First-principles data

crystal & symmetry & method & volume [Å³ per atom] & experiment \\
\hline
MoSSe & C2/m, no. 12 & SevenNet-0+D3(BJ) (machine-learned potential) & 19 & - \\
K2Pb3P & R-3m & LDA & 30 & - \\
Ta2WMoAl12 & Pmmm & MACE-MPA-0 (machine-learned potential) & 15 & - \\
Sn3SiO8 & P2/m & rigid-ion Morse (force field) & 11 & - \\
Ga4AlSb5 & Imm2 & r2SCAN & 29 & - \\
Ir2LaAs2 & P4/nmm, no. 129 & PET-OMat-S (machine-learned potential) & 19 & - \\
lanthanum yttrium oxide & P3m1, no. 156 & PBEsol & 15 & - \\
rutile-type osmium dioxide & - & PBEsol & 11 & volume 10.75 Å³/atom (diffraction) \\
SnZnTe3 & R3m, no. 160 & PBEsol & 27 & - \\
Zn2Mg2SiGeO8 & Cm, no. 8 & rigid-ion Morse (force field) & 11 & - \\
PbSi2Ge3 & I-4m2 & PBE & 25 & - \\
MoWS2Te2 & Cm, no. 8 & rev-vdW-DF2 & 22 & - \\
Sc2AlInN4 & Cm & r²SCAN+D3(BJ) & 11 & - \\
In2SeS & P63mc, no. 186 & rVV10 & 29 & - \\
magnesium indium sulfide & Fd-3m, no. 227 & PBEsol & 22 & volume 21.80 Å³/atom (diffraction) \\
C14 Mg2Sr & P63/mmc, no. 194 & PBEsol & 30 & volume 31.40 Å³/atom (diffraction) \\
silver perrhenate & I41/a, no. 88 & r2SCAN & 14 & volume 14.18 Å³/atom (297 K, diffraction) \\
Sn3GeSi2 & Imm2, no. 44 & PET-OMAD-S (machine-learned potential) & 27 & - \\
Mg4AsBr4Cl & P-6, no. 174 & PBEsol & 27 & - \\
MgCdSSe & R3m, no. 160 & SevenNet-l3i5+D3(BJ) (machine-learned potential) & 26 & - \\
ZrHf2C2N & C2 & PBE & 12 & - \\
PtIrGe2 & Pmn21, no. 31 & SevenNet-0 (machine-learned potential) & 16 & - \\
corundum-type indium oxide & R-3c, no. 167 & PBE+D3(BJ) & 13 & volume 12.61 Å³/atom (diffraction) \\
HfSi2N4 & I-42d, no. 122 & PBEsol & 10 & - \\